Computed values

## Hg2SSe [P3m1]
GGA-PBE results
remark: doubtful
elastic tensor component C44: 11.91 GPa
VRH Poisson's ratio: 0.365
polycrystalline P-wave velocity: 2.956 km/s
transverse wave speed c_T in a polycrystalline solid: 1.362 km/s
Debye temperature from elastic constants: 148.9 K

## γ-gallium selenide [R3m], two-dimensional crystal, 2-layer slab
PBE+D4 results
calculated smallest valence-to-conduction band gap at the same k-point: 1.510 eV
measured: GaSe (R3m): band gap 2.3 eV (film, doped, 3 layers, 77 K, Scanning tunnelling spectroscopy)

## (010)-oriented CoGeNiSi surface [P2_1/m], film thickness 9.7 Å
RPBE results
WF: 4.3 eV

## Ta3TiSi8 [C222], neutral Ta vacancy (10-fold site), 24-atom cell
r²SCAN results
average nearest-neighbor outward relaxation at the defect site: -0.067 Å
maximum change in position of a host atom: 0.213 Å

## Ge3Ti5 [P6_3/mcm], neutral C_i, supercell size: 32 atoms
GGA-PBEsol results
maximum change in position of a host atom: 0.111 Å

## Al2BrP, two-dimensional crystal
GGA-PBEsol results
formation enthalpy: -0.5 eV/atom

## BrCl3Cs3I2Rb3 [Cmm2]
GGA-PBEsol results
⟨ε_∞⟩: 3.123

## (010)-oriented O4PtRh surface [Cmmm], film thickness 9.7 Å
GGA-PBE results
density of states N(E) averaged over approximately E_F ± 0.2 eV: 0.622 states/eV per atom

## orthorhombic GeS [Pnma], sheet, 2 layers
LDA results
calculated energy band gap: 1.4 eV
measured: GeS (Pnma): band gap 1.6 eV (nanostructure, 60 layers, absorption edge)

## (001)-oriented tetragonal germanium dioxide surface, film thickness 7.2 Å
r²SCAN results
IP: 7.3 eV

## BaS2 (barium disulfide) [C2/c], (010) face, film thickness 9.6 Å
rVV10 results
IP: 4.5 eV

## HfO8Ti2V [Cmmm], neutral Vac_O (next to 1 Hf, 1 Ti and 1 V), supercell size: 24 atoms
GGA-PBEsol results
remark: doubtful
spin polarisation of the electronic states near the Fermi level: 80.63 %